Simulation summary

N2OTi2 in Cmc21, [100], [001] shear strain component = +3.6%
functional: DFT (PBE)
effective mass of electrons: 0.95 m₀

CaFeLaO6Ti in F-43m
functional: MACE-MPA-0 (machine-learned potential)
remark: without LO-TO splitting
maximum zone-center phonon frequency (no LO-TO splitting): 663 cm^-1

Al2As2In2NSb in Pmm2
functional: PET-OMAD-S (machine-learned potential)
V/N: 22.5 Å³ per atom

Cu7NaO4 in C2/m, [010], [001] shear strain component = +1.5%
functional: DFT (PBE)
computed minimum direct band gap: 0.780 eV

Al2As3GaInP in Pm, under biaxial strain of +1% in the (001) plane
functional: DFT (PBEsol)
strain energy: 1.747 meV/atom

CHf2N3Ti2 in Cm, under biaxial strain of -0.8% in the (001) plane
functional: DFT (PBE)
V/N: 10.8 Å³ per atom

Sb2SnTe4, free-standing 2D crystal
functional: DFT (r2SCAN)
conduction band minimum below the vacuum level: 4.08 eV

Hf3O8Si in C2/m, under biaxial strain of -1% in the (010) plane
functional: MACE-MPA-0 (machine-learned potential)
V/N: 11.2 Å³ per atom

In5Sb4As in R3m, +3% uniaxial strain along [0001], other dimensions held
functional: DFT (LDA)
DOS near EF (about ±0.2 eV): 0.042 states/eV per atom

O3Ti2 in R-3c
functional: PW91
lowest optical-branch frequency at the BZ center (negative for an imaginary mode): 202.1 cm^-1

ordered Ge0.2Si0.8C in I-4
functional: revPBE+SOC
remark: doubtful: it includes the strain energy of another functional's geometry
E_f: -0.13 eV per atom

AlBN2 in R3m, -0.5% biaxial strain in the (0001) plane
functional: DFT (PBE)
V/N: 8.3 Å³ per atom

Hf2KO6Sc in Amm2
functional: MACE-MPA-0 (machine-learned potential)
K0: 133 GPa

θ-Al2Cu in I4/mcm
functional: PET-OMat-S (machine-learned potential)
E_f: -0.14 eV per atom
expt.: formation enthalpy -40.2 kJ/mol (θ)

ordered WS0.75Se1.25 in P3m1, under biaxial strain of +1% in the (0001) plane
functional: PBE+D3(BJ)
strain energy: 2.797 meV/atom
avg. in-plane stress (+ = tension): 2.511 GPa

NaNdOS in P4/nmm
functional: DFT (PBEsol)
V/N: 18.2 Å³ per atom

O5SbTa in Cmcm
functional: DFT (PBEsol)
reciprocal of the direction-averaged inverse hole effective mass: 2.425 m₀
GH: 77.26 GPa
E_Hill: 206.0 GPa
polycrystalline Poisson's ratio ν (Hill average): 0.333
longitudinal acoustic velocity (polycrystalline average): 6.849 km/s

Ge2NiO6Sr in C2/c
functional: PBE+U
E_f: -2.27 eV per atom

BrIKRb in P4/mmm
functional: DFT (PBE)
lowest optical-branch frequency at the BZ center (negative for an imaginary mode): 29.26 cm^-1
average high-frequency dielectric constant: 2.612
n∞ (orientational average): 1.616
birefringence Δn (ne − no): -0.002

TaBiP2O10 in Pm
functional: DFT (PBE)
ρ: 5.265 g cm⁻³
mean NN distance: 1.721 Å
length of lattice vector a: 4.299 Å
unit cell dimension b: 3.733 Å
c-axis lattice parameter: 12.03 Å
β (conventional cell): 90.19 °

anti-Ruddlesden-Popper OSb2Sr4 in I4/mmm
functional: DFT (r2SCAN)
computed minimum direct band gap: 1.455 eV

Cu4S4Ti in I-42m, (001) biaxial strain, ε∥ = -4.5%, ε⊥ = 0
functional: DFT (PBEsol)
remark: doubtful
reciprocal of the direction-averaged inverse hole effective mass: 1.261 m₀

GaAl4P3As2 in Imm2
functional: DFT (PBE)
longest P bond length in the first coordination shell: 2.403 Å

hexagonal InN
functional: DFT (PBEsol)
GH: 53.46 GPa
E_Hill: 141.8 GPa
C11: 214.2 GPa
C12: 108.5 GPa
C13: 89.12 GPa
C33: 223.4 GPa
expt.: C12 104 GPa (wurtzite, 300 K); InN (P63mc): C11 225 GPa (film, grazing-incidence inelastic x-ray scattering), C13 108 GPa (film, grazing-incidence inelastic x-ray scattering), C33 265 GPa (film, grazing-incidence inelastic x-ray scattering)